{"compound": "NbNi2Al", "space_group": "Fm-3m", "method": "GGA-PBEsol", "formation energy from the elements [eV atom⁻¹]": -0.46}
{"compound": "InGa3TeSe3", "space_group": "P3m1", "method": "r²SCAN+rVV10", "calculated largest energy gap near the Fermi level [eV]": 0.755, "calculated gap between the highest occupied and lowest unoccupied levels [eV]": 0.755}
{"compound": "Sn3SSeTe", "space_group": "P3m1", "method": "MACE-MPA-0 (machine-learned potential)", "formation energy from the elements [eV atom⁻¹]": -0.37}
{"compound": "ordered Zn₀.₅Cd₀.₅O", "space_group": "P4/mmm, No. 123", "method": "PBEsol+D4", "formation energy from the elements [eV atom⁻¹]": -1.16}
{"compound": "Cs₆TeSF₂", "space_group": "Fm3̄m, No. 225", "method": "RPBE", "m_h* (harmonic average over directions) [m_e]": 1.217, "polycrystalline shear modulus in the Voigt-Reuss-Hill approximation [GPa]": 8.50, "E_Hill [GPa]": 21.52, "Γ-point frequency of the computational cell's topmost phonon branch [cm-1]": 192.8}
{"compound": "Ti₂ZrPb₃O₉", "space_group": "Pm, No. 6", "system": "neutral zirconium on the titanium site (ZrTi) (5-fold site), relative to the pure elements, supercell of 30 atoms", "method": "r²SCAN", "formation enthalpy [eV]": -0.75}
{"compound": "Al₂Ga₃InP₆", "space_group": "Pmm2, No. 25", "system": "neutral phosphorus vacancy (VP) (site 3 of 4), supercell size: 24 atoms", "method": "GGA-PBE", "remark": "doubtful: the moment doesn't fit the electron count, so bands are partly filled on this k-mesh", "net spin magnetic moment per cell [μ_B]": 0.553, "maximum local spin moment [μ_B]": 0.050}
{"compound": "Ta₃LaO₉", "space_group": "C2/m, No. 12", "system": "nitrogen substitutional on oxygen (NO) (site 2 of 7), site fraction 1/18", "method": "HSE06@PBE", "calculated largest energy gap near the Fermi level [eV]": 1.827, "calculated gap between the highest occupied and lowest unoccupied levels [eV]": 1.531, "net spin magnetic moment per cell [μ_B]": 1, "maximum local spin moment [μ_B]": 0.240, "experiment": "undoped Ta3LaO9 (perovskite): band gap = 3.87 eV"}
{"compound": "1T-TaS₂", "method": "GGA-PBE", "density of states within about 0.2 eV of the Fermi energy [states/eV per atom]": 0.466, "Fermi-surface average of v_F [10⁵ m/s]": 5.593}
{"compound": "Al3GaO6", "space_group": "Cm", "method": "PBE+D3(BJ)", "calculated electronic band gap [eV]": 3.89, "experiment": "Al3GaO6 (alloy, R-3c): band gap = 7.88 eV (film, XPS energy-loss onset)"}
{"compound": "hcp Ag", "space_group": "P6₃/mmc, No. 194", "method": "EAM (force field)", "mean atomic volume [Å^3/atom]": 17.2, "experiment": "volume = 17.81 Å³/atom (diffraction)"}
{"compound": "ordered CoSi₀.₂₅Ge₀.₇₅", "space_group": "Cm, No. 8", "system": "(010) surface, d_slab = 9.1 Å", "method": "SevenNet-l3i5 (machine-learned potential)", "γ_surf [J/m2]": 1.49}
{"compound": "marcasite-type NiSb₂", "method": "PET-MAD-S 1.6 (machine-learned potential)", "mean atomic volume [Å^3/atom]": 21.2, "experiment": "volume = 20.95 Å³/atom (diffraction)"}
{"compound": "MoWS₃Te", "space_group": "Pm, No. 6", "system": "2D sheet, 1L", "method": "LDA", "calculated lowest direct bandgap [eV]": 1.603}
{"compound": "HfNBr", "system": "neutral bromine vacancy (VBr) in a sheet, supercell size: 24 atoms", "method": "PW91", "remark": "doubtful", "vacuum work function [eV]": 3.87}
{"compound": "SiTe₂", "system": "2D sheet", "method": "GGA-PBE", "a [Å]": 3.786, "vertical distance between the top and bottom atoms [Å]": 3.258}
{"compound": "As2Se3", "space_group": "P21/c", "system": "sheet, 1 layer", "method": "PBE+D3(BJ)", "average nearest-neighbor distance [Å]": 2.416, "vertical distance between the top and bottom atoms [Å]": 2.973, "a [Å]": 4.188, "unit cell dimension b [Å]": 12.07}
{"compound": "Hg₄CdSe₄Te", "space_group": "Imm2, No. 44", "system": "(010) surface, d_slab = 6.7 Å", "method": "GGA-PBE", "E_vac − E_CBM [eV]": 4.57}
{"compound": "ScBi₂SbSe₂Te₄", "space_group": "Pm, No. 6", "method": "MS2", "calculated lowest direct bandgap [eV]": 0.766}
{"compound": "Ga₂AlB₃N₆", "space_group": "Cm, No. 8", "system": "(010) surface, d_slab = 4.3 Å", "method": "GGA-PBEsol", "γ_surf [J/m2]": 1.49}
{"compound": "PbSnO2", "space_group": "P21/m", "method": "rev-vdW-DF2", "a [Å]": 4.976, "unit cell dimension b [Å]": 3.970, "c [Å]": 7.796, "calculated density [g/cm³]": 7.720, "average nearest-neighbor distance [Å]": 2.229, "conventional-cell β [°]": 91.16}
{"compound": "BiGa", "space_group": "P4/nmm, No. 129", "system": "cadmium substitutional on gallium (CdGa), 25% Cd-doped", "method": "PBE+D3(BJ)", "density of states within about 0.4 eV of the Fermi energy [states/eV per atom]": 0.468}
{"compound": "BiSbI6", "system": "sheet", "method": "PBE0@PBE", "ionization potential (IP) [eV]": 7.14}
{"compound": "ScIn3Al2N6", "space_group": "P3m1", "system": "neutral Al-on-In antisite (site 3 of 3), 36-atom cell, from the pure elements", "method": "MACE-MPA-0 (machine-learned potential)", "formation enthalpy [eV]": -3.29}
{"compound": "ordered Si₂.₅Ge₀.₅N₄", "space_group": "Pm, No. 6", "method": "PET-OMat-S+D3(BJ) (machine-learned potential)", "polycrystalline shear modulus in the Voigt-Reuss-Hill approximation [GPa]": 108.4, "E_Hill [GPa]": 280.6, "energy of mixing ΔE_mix (reference states: Ge₃N₄ and Si₃N₄, both in space group P63/m) [meV/atom]": 10.83}
{"compound": "NiCoFe₂", "space_group": "P4/mmm, No. 123", "method": "EAM (force field)", "mean atomic volume [Å^3/atom]": 11.5}
{"compound": "NbTe₄", "space_group": "P4/mcc, No. 124", "system": "(110) surface, d_slab = 9.2 Å", "method": "HSE06", "remark": "doubtful: the step to a band edge, which was taken from another method's bands, may not hold here", "vacuum work function [eV]": 4.00}
{"compound": "normal spinel SnZn₂O₄", "system": "neutral zinc on the tin site (ZnSn), relative to the pure elements, supercell of 28 atoms", "method": "GGA-PBE", "formation enthalpy [eV]": 3.05}
{"compound": "YPbPS", "system": "(110) film, about 12 Å thick (on the ordered crystal's own axes), with Bi for the outermost Y", "method": "GGA-PBE", "vacuum work function [eV]": 3.66}
{"compound": "CdCl2-type MgCl₂", "system": "neutral lithium interstitial (Liᵢ), 36-atom simulation cell, Mg-rich chemical potentials", "method": "SevenNet-l3i5+D3(BJ) (machine-learned potential)", "formation enthalpy [eV]": -1.53}
{"compound": "ordered CuS₀.₅Se₀.₅", "space_group": "P3m1, No. 156", "system": "neutral sulfur vacancy (VS) (site 1 of 3), relative to the pure elements, supercell of 36 atoms", "method": "GGA-PBE", "formation enthalpy [eV]": 0.95}
{"compound": "WCoP", "space_group": "Pnma, No. 62", "method": "r²SCAN", "a [Å]": 5.759, "unit cell dimension b [Å]": 3.729, "c [Å]": 6.684}